DFT results

wurtzite BeO (space group P6₃mc) (+2.25% [0001]/[112̄0] shear strain) was studied in GW (G0W0@PBE), where its calculated minimum vertical band gap equals 10.30 eV. Measurements on unstrained BeO (wurtzite, P63mc) find a band gap of 10.6 eV.
Within PBEsol, TiGe3O8 (space group Immm) is found to have a calculated bandgap energy of 1.53 eV.
Sc₂BN₃ (space group C2/m) was studied in PET-OMAD-S (machine-learned potential), where its Voigt–Reuss–Hill shear modulus equals 80.65 GPa and its polycrystalline Young's modulus (Hill) equals 201.5 GPa.
Within PBE, HfSn₃O₈ (space group Cmmm) (-1.5% (001) biaxial strain, out-of-plane dimension fixed) is found to have an E_strain of 7.575 meV atom⁻¹ and an average of the two in-plane principal stresses (tension taken as positive) of -6.190 GPa.
Ga₅InAs₆ (space group P3m1) was studied in HSE06, where its calculated minimum vertical band gap equals 0.887 eV.
Within LDA, ordered Sr₀.₅Ca₀.₅F₂ (space group P4/mmm) is found to have an atomic volume of 13.8 Å^3/atom.
MnGaSe₂I (space group P2/m) was studied in MACE-MPA-0 (machine-learned potential) (remark: not the ground state), where its B_0 equals 34 GPa.
Within rev-vdW-DF2, SnMoSe₄ (space group P3m1) is found to have an E_f of -0.28 eV per atom.
ordered SnS₀.₅Se₁.₅ (space group P6̄m2) (fixed W₂SSe₃ cell) was studied in LDA, where its DOS within ~0.4 eV of E_F equals 0.586 states/eV per atom.
LaYAl₂O₆ (space group R32) was studied in r2SCAN, where its atomic volume equals 10.5 Å^3/atom.
Within PBEsol, SrPbZr₂O₆ (space group Pmm2) (remark: doubtful) is found to have a reciprocal of the direction-averaged inverse hole effective mass of 1.849 m₀.
Within PBEsol, Zn₂GeSiN₄ (space group Pc) is found to have an atomic volume of 10.8 Å^3/atom.
Within RPBE+D3, MgCuPBr (space group P4/mmm) is found to have a DOS within ~0.2 eV of E_F of 0.629 states/eV per atom and an average band velocity magnitude at E_F of 4.077 10⁵ m/s.
Within LDA, PbBe₂Ge₂ (space group P4/nmm) (+1.5% [100] uniaxial strain) is found to have a length of lattice vector c of 9.990 Å, a calculated density of 7.548 g/cm^3, an average distance from each atom to its closest neighbor of 2.503 Å, a minimum first-shell distance around Pb of 3.057 Å, a first-shell Pb bond distance (max.) of 3.310 Å and an average lateral strain of -0.508 %.
Within LDA, LiInOTe (space group Pmm2) (+1.6% (001) biaxial strain, out-of-plane dimension fixed) is found to have a DOS within ~0.2 eV of E_F of 0.240 states/eV per atom and an average band velocity magnitude at E_F of 4.385 10⁵ m/s.
Within PBE, ErNi₆Sn₆ (space group P6/mmm) is found to have an E_f of -0.28 eV per atom.
Within SCAN, PtNi₂GeSi₂ (space group Pm) (fixed CoNi₂GeSi₂ cell) is found to have a DOS within ~0.4 eV of E_F of 0.242 states/eV per atom.
Within AM05, NbSi₇C₈ (space group P3m1) is found to have a DOS within ~0.4 eV of E_F of 0.128 states/eV per atom.
wurtzite CuCl (space group P6₃mc) was studied in r2SCAN, where its calculated minimum vertical band gap equals 1.095 eV. When CuCl (zincblende, F-43m) is measured, the band gap is 3.4 eV.
Ag₃BSe₃ (space group R3̄c) was studied in BLYP (remark: doubtful: the gap is so narrow that the bands may be crossed or inverted), where its calculated minimum vertical band gap equals 0.018 eV.
Within PBEsol, Ti3Nb3Al2C4 (space group P3m1) (+2% uniaxial strain along [11-20]) is found to have an atomic volume of 12.9 Å^3/atom.
Sr2Co2O5 (space group P4/mmm) (no spin) was studied in PBE, where its unit-cell parameter a equals 5.376 Å, its length of lattice vector c equals 3.784 Å, its calculated density equals 5.666 g/cm^3 and its average distance from each atom to its closest neighbor equals 2.041 Å.
AlCu (space group Cmmm) was studied in MACE-MPA-0 (machine-learned potential), where its E_f equals -0.05 eV per atom. As measured, AlCu (C2/m) has a formation enthalpy of -9.8 kcal/mol (298 K).
Within AM05, Ca₃BeF₈ (space group Cmmm) is found to have an atomic volume of 12.2 Å^3/atom.
MgTiO₃ (space group R3̄) (fixed MnTiO₃ cell) was studied in HSE06, where its calculated bandgap energy equals 5.06 eV. When unstrained MgTiO3 (geikielite, R-3) is measured, the band gap is 3.7 eV.
Within r2SCAN, Ta₂O₅ (space group Cmmm) is found to have a calculated bandgap energy of 2.63 eV. In experiments on Ta2O5 (phase not stated), the band gap is 4.0 eV.
TiSiO₄ (space group F4̄3m) was studied in r2SCAN, where its Debye temperature (elastic) equals 471.2 K.
Within PBE, cubic SrTiO3 (space group Pm-3m) (started as Pmmm) (remark: doubtful: it includes the strain energy of another functional's geometry) is found to have an E_f of -3.11 eV per atom. When it is measured, the formation enthalpy is -1653 kJ/mol (perovskite, galvanic cell measurements).
PbTi₂SnO₆ (space group Fm3̄m) was studied in PBE+U (remark: doubtful), where its average electron effective mass equals 0.78 m₀.
Within PBE, MnZnH₄ (space group Cmmm) is found to have a DOS within ~0.2 eV of E_F of 0.271 states/eV per atom, a spin polarisation near the Fermi level of -26.93 % and a largest atomic spin magnetic moment of 2.790 Bohr magnetons.
Sn₄C₃Ge (space group P4̄m2) was studied in PET-OMAD-S (machine-learned potential), where its lowest optical-branch frequency at the BZ center (negative for an imaginary mode) equals 65.14 cm^-1.
Within EAM (force field), Co₆PtNi (space group P6̄m2) (-0.8% [0001] uniaxial strain) is found to have an E_strain of 0.631 meV atom⁻¹ and a σ_uniaxial (tensile > 0) of -2.230 GPa.